With PET-OMAD-S (machine-learned potential), we obtain for InGaAl2N4 (space group P-42m) a volume of 11.9 Å³ per atom.

Calculations on Pt2Pd3Ge2Si3 (space group P3m1) (at 2.5 GPa) with r2SCAN yield a volume of 16.6 Å³ per atom.

Calculations on Ni2GeSi (space group P2_1/m) (at 8 GPa) with PBE yield a volume of 12.4 Å³ per atom.

Experimentally, GeTe (Fm-3m) has a volume of 26.81 Å³/atom (diffraction). With PBE, we obtain for rock salt germanium telluride a volume of 27.1 Å³ per atom.

With PBEsol, we obtain for In4BAsSb4 (space group R-3m) a volume of 24.0 Å³ per atom.

Measurements on unstrained NbN (P-6m2) find a volume of 10.44 Å³/atom (diffraction). With MACE-MPA-0 (machine-learned potential), we obtain for WC-type NbN (space group P-6m2) (+0.5% uniaxial strain along [0001]) a volume of 10.9 Å³ per atom.

Calculations on Ba2ZrTiO6 (space group P4/mmm) (uniaxial strain ε = +1.6% along [001]) with rigid-ion Morse (force field) yield a volume of 13.9 Å³ per atom.

In experiments on Ag (Fm-3m) at ambient pressure, the volume is 17.06 Å³/atom (diffraction). With SCC-DFTB (tight binding), we obtain for Ag (space group R-3m) (at 8 GPa) a volume of 18.0 Å³ per atom.

Calculations on RhCo4Ni (space group P3m1) (uniaxial strain ε = +2.25% along [1-100]) with PET-OMat-S (machine-learned potential) yield a volume of 11.7 Å³ per atom.

With GFN1-xTB (tight binding), we obtain for AlGaAs2 (space group P-4m2) (-1.6% (001) biaxial strain) a volume of 22.5 Å³ per atom.

Calculations on Co10NiCu (space group P3m1) with PBE yield a volume of 10.9 Å³ per atom.

With PW91, we obtain for Nb2Ta3Ru3 (space group R-3m) (at 12 GPa) a volume of 16.1 Å³ per atom.

Calculations on VWN2 (space group P3m1) with PBEsol yield a volume of 11.1 Å³ per atom.

Calculations on cobalt ferrite (space group Fd-3m) (-3% (001) biaxial strain) with rigid-ion Morse (force field) yield a volume of 10.0 Å³ per atom.

With LDA, we obtain for NbPt2Se4Te2 (space group C2/m) a volume of 22.8 Å³ per atom.

With PBEsol, we obtain for MgCd2ZnO4 (space group P3m1) a volume of 13.9 Å³ per atom.